* CoSi in Fm-3m: GFN1-xTB (tight binding) cell volume per atom 13.0 Å^3/atom
* marcasite FeS2 in Pnnm, under biaxial strain of -2% in the (001) plane: PET-OMAD-S (machine-learned potential) cell volume per atom 12.6 Å^3/atom; vs measured: unstrained FeS2 (Pnnm): volume 13.61 Å³/atom (diffraction)
* zinc blende GaN: GW (G0W0 from LDA) computed direct band gap 2.562 eV; vs measured: band gap 3.23 eV (zincblende, 298 K)
* CsPbBr2I in P4/mmm, P4/mmm order: PBEsol unit-cell edge length a 5.867 angstrom, c-axis lattice parameter 6.265 angstrom, crystal density 4.826 g/cm³, mean nearest-neighbour distance 3.216 angstrom
* In2SeS, free-standing 2D crystal, strained -1.2% along both in-plane axes: MS2 (remark: doubtful) CBM depth below vacuum 4.21 eV
* Al2AsSb in P-4m2, under biaxial strain of -1% in the (001) plane: PBE computed direct band gap 0.681 eV
* AgCuAu2Sn2 in Cmcm, +2.4% biaxial strain in the (001) plane: RPBE (remark: doubtful) energy difference ΔE with respect to the unstrained lattice 5.664 meV/atom
* Hf2S3Se in P3m1: MACE-MPA-0+D3(BJ) (machine-learned potential) cell volume per atom 22.2 Å^3/atom
* Cd2WMoO8 in P2, -2.4% uniaxial strain along [001]: PBE computed energy gap 2.53 eV
* ScTlSe2 in R-3m, -1.2% strain applied along the [0001] axis: PET-OMat-S (machine-learned potential) (remark: without LO-TO splitting) highest-frequency Γ mode without LO–TO splitting 252 cm^-1
* CuInSnO4 in Pmc21: PBEsol (remark: doubtful: it includes the strain energy of another functional's geometry) enthalpy of formation -1.29 eV per atom
* In4Ga3AlN8 in Pm: PET-OMat-S+D3(BJ) (machine-learned potential) modulus of rigidity (Hill average) 74.21 GPa, polycrystalline Young's modulus (Hill) 190.8 GPa, ν_VRH 0.285, Vickers hardness predicted by an empirical model 11.21 GPa, longitudinal sound velocity vl (polycrystalline) 6.285 km s⁻¹, transverse acoustic velocity vT in polycrystalline form 3.446 km s⁻¹
* NaMo6Se8 in R-3: PET-MAD-S 1.6 (machine-learned potential) cell volume per atom 21.4 Å^3/atom; vs measured: volume 20.66 Å³/atom (300 K, diffraction)
* SnGeO4 in Cmmm, +4.5% uniaxial strain along [100], other dimensions held: rigid-ion Morse (force field) energy difference ΔE with respect to the unstrained lattice 28.19 meV/atom, uniaxial stress σ (positive in tension) 17.56 GPa
* WC-type NbN in P-6m2: r2SCAN stiffness matrix element C33 809.1 GPa, stiffness matrix element C44 226.4 GPa
* PdCoOSe in R3m: PBE density of states within about 0.2 eV of the Fermi energy 0.689 states/eV per atom, mean magnitude of the group velocity on the Fermi surface 1.954 10⁵ m/s
* moncheite (PtTe2), under biaxial strain of -2% in the (10-10) plane: rev-vdW-DF2 (remark: doubtful) mean magnitude of the group velocity on the Fermi surface 5.204 10⁵ m/s
* MoNb2CN2 in P-6m2: TPSS density of states within about 0.2 eV of the Fermi energy 0.310 states/eV per atom
* TaNb2P3 in Amm2: PET-OMat-S (machine-learned potential) lowest ω_opt(Γ) (< 0 if imaginary) 102.5 cm^-1
* Sr2GaNbO6 in P4/mmm: HSE06@PBE computed energy gap 2.80 eV; vs measured: Sr2GaNbO6 (I4/m): band gap 3.8 eV (powder, diffuse reflectance)
* shandite-type Ni3Tl2S2, under biaxial strain of -1.5% in the (10-10) plane: PBEsol cell volume per atom 16.4 Å^3/atom
* Au3In2Ag in C2/m: PBE density of states within about 0.2 eV of the Fermi energy 0.249 states/eV per atom
* CSiO4 in F-43m: PBEsol conduction-band effective mass 0.63 mₑ
* SnSi3C2Ge2 in Cmm2, at 5 GPa: PBE density of states within about 0.2 eV of the Fermi energy 0.195 states/eV per atom
* MnFeCo2Ni4 in Pmm2, +3.6% strain applied along the [001] axis: PBEsol net spin moment 1.39 μB per atom
* YNbO4 in P-4m2: r2SCAN lowest ω_opt(Γ) (< 0 if imaginary) -204.0 cm^-1
* cubic SbNa3 in Fm-3m: SCAN computed energy gap 1.02 eV; vs measured: SbNa3 (hexagonal, Na3As type, P63/mmc): band gap 1.1 eV (n-type)
* NaLiNb2O6 in R3, +0.5% biaxial strain in the (0001) plane: PW91 (remark: doubtful: the k-points may have missed a band edge, or a crossing of bands) conduction-band effective mass 1.24 mₑ
* Ge2SSe in Pmn21, +1.2% shear strain between [100] and [001]: HSE06@PBE computed direct band gap 1.722 eV; vs measured: unstrained Ge2SSe (alloy, Pnma): smallest direct gap 1.38 eV (polarised absorption and photoreflectance)
* HfPtSi in F-43m, +3% uniaxial strain along [001]: PBE crystal density 11.62 g/cm³, mean nearest-neighbour distance 2.653 angstrom, minimum distance from Si to its nearest neighbors 2.653 angstrom, largest Si–ligand distance in the first coordination shell 2.653 angstrom, mean lateral strain ε_lat -1.069 %
* cubic CaTiO3 in Pm-3m: rigid-ion Morse (force field) bulk modulus B 178 GPa; vs measured: CaTiO3 (perovskite, Pnma): bulk modulus 177 GPa (isotropic aggregate)
* Zr2FeAu3 in R-3m: PET-OMat-S (machine-learned potential) cell volume per atom 18.1 Å^3/atom